Calculated properties

Formula, Space group, System, Theory, Remark, Result, experimental value
stannite Cu2HgSiTe4, -, "Sb substitutional on Hg (Sb(Hg)), 1-in-4 replacement", B3LYP, doubtful, total spin magnetic moment of the cell 0.000 μ_B; maximum local spin moment 0.000 μ_B, -
TaSiC2, P63mc, -, DFT (PBE), -, formation energy 0.07 eV per atom, -
triclinic ordered In0.5Ga0.25Al0.25P, P1, "at a (001) biaxial strain of -2%, indices referred to the ordered structure's axes", DFT (PBEsol), -, calculated largest energy gap near the Fermi level 1.170 eV; calculated highest occupied to lowest unoccupied eigenvalue gap 1.170 eV, "unstrained In0.5Ga0.25Al0.25P (alloy, F-43m): band gap 2.25 eV (disordered alloy, at direct-indirect crossover composition)"
NiCuSb2, P-3m1, "(11-20) surface, 8.1 Å film", DFT (PBEsol), -, calculated energy gap 0.00 eV, -
hexagonal InCuGa2O4, P-6m2, "As substitutional on O (As(O)) (next to 3 Ga and 1 In), 25% As substitution", DFT (PBEsol), -, lattice parameter a 3.032 Å; cell length c 14.19 Å; ⟨d⟩ from the doped site to its 4 NNs 2.761 Å; atomic volume change ΔΩ/Ω0 19.51 %, -
monoclinic ordered Sc0.6Al0.2In0.2N, Cm, -, DFT (PBE), -, me* 0.51 m0, -
cubic ordered Na0.5Li0.5Ti2O4, F-43m, -, DFT (r2SCAN), doubtful: it includes the strain energy of another functional's geometry, formation energy referenced to the I41/amd phases of LiTi2O4 and NaTi2O4 7.011 meV/atom, -
rhombohedral BiSbSe3, R3m, -, PET-OMat-S+D3(BJ) (machine-learned potential), -, VRH shear modulus G 19.35 GPa; modulus of elasticity (Hill average) 49.83 GPa; elastic constant C11 76.82 GPa; elastic constant C12 24.76 GPa; elastic constant C13 26.49 GPa; elastic constant C33 49.67 GPa, -
monoclinic Bi3SbTe6, Cm, "ultrathin sheet, 1L nanosheet", PBE0@PBE, -, calculated energy gap 1.96 eV, -
scheelite-type zirconium orthosilicate, -, -, HSE06@PBE, -, calculated energy gap 6.35 eV, ZrSiO4 (phase not stated): band gap 6.5 eV
hexagonal RbSn2AsBr2, P-6m2, "S substitutional on Br (S(Br)), 1-in-8 replacement", hybrid DFT (HSE06), -, calculated highest occupied to lowest unoccupied eigenvalue gap 0.000 eV, -
zinc-blende SiGe, F-43m, "(110) surface, 5.9 Å film, hydrogen-capped", WC, -, electron affinity (EA) 3.07 eV, -
Nb2CN, R-3m, -, DFT (r2SCAN), -, average DOS within approximately ±0.4 eV of the Fermi level 0.300 states/eV per atom, -
rock salt calcium telluride, -, "(110) surface plane, 11.1 Å thick layer", DFT (LDA), -, ionization potential (IP) 4.34 eV, -
Mg4Zn3HgSe2Te6, Cm, -, DFT (PBE), -, average nearest-neighbor distance around Hg (CN = 4) 2.827 Å; average nearest-neighbor distance around Zn (CN = 4) 2.654 Å, -
monoclinic ScBiSb2Te6, Cm, "ultrathin sheet, 2-layer stack", rVV10, doubtful, reciprocal of the direction-averaged inverse hole effective mass 0.825 m0, -
tetragonal InSn, P4/mmm, "(110) surface plane, 7.0 Å thick layer", DFT (PBE), -, average DOS within approximately ±0.2 eV of the Fermi level 0.471 states/eV per atom, -
MgZnO2, R-3m, "(11-20) surface, 4.5 Å film", r2SCAN+D3(BJ)-ATM, -, electron affinity (EA) 4.05 eV, -
rhombohedral PbHgS2, R3m, -, DFT (PBEsol), -, calculated smallest direct gap 0.871 eV, -
tetragonal ordered Hf0.5Zr0.5Se2, I-4m2, -, DFT (PBE), -, calculated energy gap 0.00 eV, -
orthorhombic ordered W0.6Mo0.4, Fmmm, "(010) surface plane, 4.4 Å thick layer", RPBE, -, work function 4.13 eV, -
trigonal InGa5P6, P3m1, -, DFT (r2SCAN), -, lattice parameter a 3.892 Å; cell length c 19.33 Å, -
tetragonal ordered K0.5Na0.5Au, P4/mmm, -, DFT (PBE), -, average DOS within approximately ±0.2 eV of the Fermi level 0.150 states/eV per atom; mean Fermi speed 6.462 10⁵ m/s, -
hexagonal MgCd2Se3, P63mc, -, PET-OMat-S+D3(BJ) (machine-learned potential), -, formation energy -0.77 eV per atom, -
orthorhombic Hf2CN, Pmmn, "(010) surface plane, 4.6 Å thick layer", DFT (PBEsol), doubtful: it includes the strain energy of another functional's geometry, surface energy γ 2.03 J/m2, -
Sc3AlN4, C2/m, "neutral N vacancy (next to 1 Al and 5 Sc), 32-atom cell, from the pure elements", DFT (PBE), doubtful: it includes the strain energy of another functional's geometry, formation energy 3.85 eV, -
rhombohedral ordered AlP0.6Sb0.4, R3m, "neutral vacant Sb site (Va(Sb)) (site 1 of 2), relative to the pure elements, supercell of 40 atoms", MACE-MPA-0 (machine-learned potential), -, formation energy 2.10 eV, -
monoclinic ordered Ge0.5Si0.5O2, P21, "neutral vacant O site (Va(O)) (site 1 of 4), calculated in a cell of 24 atoms", DFT (LDA), -, calculated largest energy gap near the Fermi level 3.729 eV; calculated highest occupied to lowest unoccupied eigenvalue gap 3.729 eV, -
orthorhombic Ti3NbSi8, Amm2, "As substitutional on Si (As(Si)) (next to 2 Nb, 4 Si and 2 Ti), 3.12% As substitution", DFT (PBEsol), -, lattice parameter a 7.158 Å; unit cell dimension b 3.526 Å; cell length c 13.47 Å; ⟨d⟩ from the doped site to its 8 NNs 2.615 Å; atomic volume change ΔΩ/Ω0 0.560 %, -
wurtzite CdS, P63mc, -, DFT (PBEsol), -, volume 24.8 Å³/atom, volume 25.12 Å³/atom (diffraction)
CuPt-ordered In2AsSb, R3m, -, SevenNet-0 (machine-learned potential), -, formation energy -0.16 eV per atom, -
trigonal AuCuSb2, P-3m1, "Co substitutional on Cu (Co(Cu)), 1-in-9 replacement", DFT (PBEsol), "doubtful: the average over energy may be far from the value at the Fermi level itself, and can even change the other way", average DOS within approximately ±0.4 eV of the Fermi level 0.398 states/eV per atom, -